HSE run on K4ZnP2 (R-3m, #166) finished: calculated Eg (direct) = 1.70 eV
r²SCAN run on natrotantite (Na2Ta4O11) finished: calculated Eg (direct) = 4.13 eV; vs expt.: smallest direct gap 4.5 eV (powder, UV-vis diffuse reflectance)
HSE run on LiCrS2 (P-3m1, #164) finished: calculated Eg (direct) = 2.77 eV
HSE run on beta-cryolite (Na3AlF6) (Immm, #71) finished: calculated Eg (direct) = 8.32 eV